[HSE06] cadmium(II) telluride (CdTe), sulfur substituting for tellurium, substituted fraction x = 1/16: computed widest gap near the Fermi level = 1.540 eV, computed gap between filled and empty levels = 1.540 eV; vs lab value: undoped CdTe (F-43m): band gap 1.44 eV
[HSE06] Nb2ZrHfSe6Te2 (Pm): density of states within about 0.4 eV of the Fermi level = 0.404 states/eV per atom
[MACE-MPA-0+D3(BJ) (machine-learned potential)] Ca2SrO3 (P-3m1): formation energy = -3.14 eV/atom
[HISS+SOC] RhTeBr (C2/m), 2D sheet, 1 monolayer: mean electron effective mass = 0.37 m_e
[SOGGA] MnAu6Cd2 (C2/m) (remark: not the ground state): net magnetic moment = 0.46 μB/atom
[PBEsol] La2Pd6Sn (P-3m1), (10-11) surface, 15.4 Å film: surface energy = 1.22 J/m2
[r2SCAN] AlSr2O4 (I4/mmm), (100) slab, film 9.4 angstroms in thickness: work function = 5.01 eV
[r²SCAN+SOC] Cu2Pt9Ti (P4/mmm), neutral platinum monovacancy (site 3 of 4), 48-atom host supercell, chemical potentials taken from the elemental phases (remark: doubtful: it includes the strain energy of another functional's geometry): formation energy = 1.47 eV
[HSE06] GaPt3Fe (C2/c), (010) slab, film 7.2 angstroms in thickness: net magnetic moment = 0.87 μB/atom
[PBEsol] TiSi, (010) film, about 8 Å thick, with Hf for the outermost Ti: work function = 3.61 eV
[r2SCAN] Ag2AuMg3 (P4/mmm), (101) slab, film 9.3 angstroms in thickness: density of states within about 0.2 eV of the Fermi level = 0.345 states/eV per atom
[PBEsol] VNb3TaN5 (P3m1): density of states within about 0.4 eV of the Fermi level = 0.182 states/eV per atom
[PBEsol] Cd6STe5 (P3m1), Ag substituting for Cd (site 4 of 6), 1 in 18: substitution energy = 1.17 eV
[DSH] gallium monosulfide (GaS) (R-3m): computed widest gap near the Fermi level = 2.802 eV, computed gap between filled and empty levels = 2.802 eV; vs lab value: GaS (3-layer polytype, R-3m): band gap 2.55 eV (film, room-temperature photoluminescence)
[PBEsol] high-pressure clinoenstatite (MgSiO3) (C2/c), H substituting for O (4-fold site), 1 in 24: net spin moment of the cell = 1 μB, largest spin moment on one atom = 0.133 μB
[r2SCAN] ZnPtSr2 (Amm2): density of states within about 0.2 eV of the Fermi level = 0.531 states/eV per atom, mean Fermi velocity = 4.691 10⁵ m/s
[r²SCAN+rVV10] CrLiSe2 (R-3m), (11-20) slab, film 3.7 angstroms in thickness: surface energy = 0.78 J/m2
[PBEsol+U] UO2F2, S substituting for F in a sheet, 1 in 14 (remark: doubtful: the result may have an error that comes from the set-up or the analysis): ionization energy = 8.26 eV
[PBEsol] RhCaGeSi2 (I4mm), (100) slab, film 6.2 angstroms in thickness: surface energy = 1.12 J/m2
[HSE06] Ga5BN6 (P-62m): computed band gap = 3.09 eV
[PBEsol] ordered Zn0.5Hg0.5As2 (F222): volume = 23.0 Å³/atom
[r2SCAN] Cu3Ni2Pt (Cm), neutral nickel on the platinum site, 36-atom supercell (remark: doubtful: the cells may be in different spin or electronic states, so their differences needn't come from the stated change): density of states within about 0.4 eV of the Fermi level = 0.815 states/eV per atom, net spin moment of the cell = 7.089 μB
[r2SCAN] Fe11Si5 (Pm-3m): density of states within about 0.4 eV of the Fermi level = 0.718 states/eV per atom, spin polarisation near the Fermi level = -11.29 %, largest spin moment on one atom = 2.832 μB
[r2SCAN] AlIrO4 (I41md), neutral iridium monovacancy, 48-atom supercell: density of states within about 0.4 eV of the Fermi level = 0.459 states/eV per atom
[PBEsol] ZnRuHf2 (P4/mmm), (110) slab, film 11.4 angstroms in thickness: work function = 4.28 eV
[r2SCAN] Zr4GeC2As (P-6m2), (11-20) slab, film 5.0 angstroms in thickness: mean distance to the nearest neighbour = 2.325 Å, distance between the film's outermost nuclei = 4.178 Å, shortest distance between two atoms = 2.167 Å
[r2SCAN] SnAu4Ca3 (R-3m), lead substituting for tin, substituted fraction x = 1/4: density of states within about 0.4 eV of the Fermi level = 0.379 states/eV per atom
[r2SCAN] Pt3In8Ga (Pm-3m), (111) surface, 3.7 Å film: work function = 4.13 eV
[LDA] Al3YO6 (C2/c), (001) slab, film 10.2 angstroms in thickness: electron affinity = 2.83 eV
[SCAN+rVV10] Pt5Fe (P4/mmm), (110) slab, film 7.7 angstroms in thickness: net magnetic moment = 0.71 μB/atom
[HSE06] IrTi3 (Fm-3m), (110) slab, film 11.0 angstroms in thickness: density of states within about 0.2 eV of the Fermi level = 1.103 states/eV per atom
[r2SCAN] Al10Co4TiTa (C2/m): volume = 13.8 Å³/atom